{"compound": "Bi2O2S", "space_group": "P-3m1", "system": "+1% biaxial strain in the (0001) plane", "method": "SOGGA11", "lowest zone-center optical phonon frequency (negative if imaginary) [1/cm]": 68.26}
{"compound": "BaCoCuP2", "space_group": "I-4m2", "method": "hybrid DFT (HSE06)", "bulk elastic modulus [GPa]": 74}
{"compound": "ScRhAu2", "space_group": "P4/mmm", "system": "-1.5% uniaxial strain along [110]", "method": "hybrid DFT (HSE06)", "cell volume per atom [Å3/atom]": 16.4}
{"compound": "Cs4ZnP2", "space_group": "R-3m", "system": "+0.8% biaxial strain parallel to (0001)", "method": "mTASK", "calculated energy band gap [eV]": 3.26}
{"compound": "Li2RbPSe4", "space_group": "I-42m", "method": "DFT (r2SCAN)", "static ε_r": 7.4}
{"compound": "B2 cobalt monoaluminide", "system": "+2.4% shear, axes [110] and [001]", "method": "DFT (LDA)", "remark": "without LO-TO splitting", "highest-frequency Γ mode without LO–TO splitting [1/cm]": 370}
{"compound": "CdPbSeTe", "space_group": "P3m1", "system": "at 1.5 GPa", "method": "HSE06+D3(BJ)", "calculated minimum direct band gap [eV]": 0.438}
{"compound": "Ca5AsP7", "space_group": "Cm", "method": "PET-OMat-S (machine-learned potential)", "cell volume per atom [Å3/atom]": 23.0}
{"compound": "tolovkite (IrSbS)", "space_group": "P213", "method": "HLE17", "calculated minimum direct band gap [eV]": 1.605}
{"compound": "ZrAgGa", "space_group": "P63/mmc", "method": "PET-OMat-S (machine-learned potential)", "frequency of the highest optical mode at Γ in the computed cell [1/cm]": 216.8}
{"compound": "RaMgPH", "space_group": "P3m1", "method": "HSEsol", "calculated minimum direct band gap [eV]": 3.026}
{"compound": "TlBiSe2", "space_group": "R3m", "method": "hybrid DFT (HSE06)", "cell volume per atom [Å3/atom]": 30.5}
{"compound": "Ni3SnN", "space_group": "Pm-3m", "system": "-1.5% biaxial strain parallel to (111)", "method": "DFT-PBEsol", "electronic density of states near the Fermi level (within about 0.2 eV) [states/eV per atom]": 0.705, "ΔE vs. the undeformed cell [meV atom⁻¹]": 2.888, "half-trace of the in-plane stress tensor (compression negative) [GPa]": -2.739}
{"compound": "Pd6Au2Mg3Cd", "space_group": "I4mm", "system": "on the lattice of Pd6Au2Zn3Cd", "method": "SevenNet-0 (machine-learned potential)", "remark": "doubtful: it relaxed to a cell whose proportions differ from the given one's by over 8%; without LO-TO splitting", "highest-frequency Γ mode without LO–TO splitting [1/cm]": 280}
{"compound": "L10 AuCu", "space_group": "P4/mmm", "system": "+2% uniaxial strain along [100], other dimensions held", "method": "DFT-PBEsol", "lowest zone-center optical phonon frequency (negative if imaginary) [1/cm]": 135.3}
{"compound": "bilayer nickelate La-326", "expt.": "volume 13.83 Å³/atom (298 K, diffraction)", "method": "DFT (r2SCAN)", "cell volume per atom [Å3/atom]": 13.7}
{"compound": "Li2Na2ZrS3Se", "space_group": "P1", "method": "SCAN", "calculated minimum direct band gap [eV]": 2.767}
{"compound": "LuCoBN", "space_group": "P4/nmm", "method": "vdW-DF-cx", "electronic density of states near the Fermi level (within about 0.2 eV) [states/eV per atom]": 0.245}
{"compound": "MoNi", "space_group": "P4/mmm", "method": "DFT-PBEsol", "elastic Debye temperature θ_D [K]": 440.8}
{"compound": "Ge2SeTe", "space_group": "R3m", "system": "uniaxially strained by +1.5% along [1-100]", "method": "rVV10", "remark": "without LO-TO splitting", "highest-frequency Γ mode without LO–TO splitting [1/cm]": 196}
{"compound": "Zn2SeTe", "space_group": "P-4m2", "system": "+1% uniaxial strain along [001]", "expt.": "unstrained ZnSe0.5Te0.5 (alloy, F-43m): band gap 2.12 eV", "method": "HSE03", "calculated energy band gap [eV]": 1.74}
{"compound": "ilmenite-type calcium metastannate", "system": "uniaxially strained by -2% along [11-20]", "method": "CAM-B3LYP", "calculated minimum direct band gap [eV]": 8.267, "ΔE vs. the undeformed cell [meV atom⁻¹]": 3.050, "uniaxial stress (tension positive) [GPa]": -3.580}
{"compound": "Sr2Pt2InSi", "space_group": "P4mm", "method": "DFT (r2SCAN)", "crystallographic density D_x [g/cc]": 7.778, "⟨d_NN⟩ [angstrom]": 2.779, "lattice parameter along the a axis [angstrom]": 4.542, "c-axis length [angstrom]": 7.331, "average nearest-neighbor distance at the 2-coordinate Pt site [angstrom]": 2.478}
{"compound": "H2InBr5", "space_group": "P1", "method": "HSE06+D3(BJ)", "calculated minimum direct band gap [eV]": 4.019}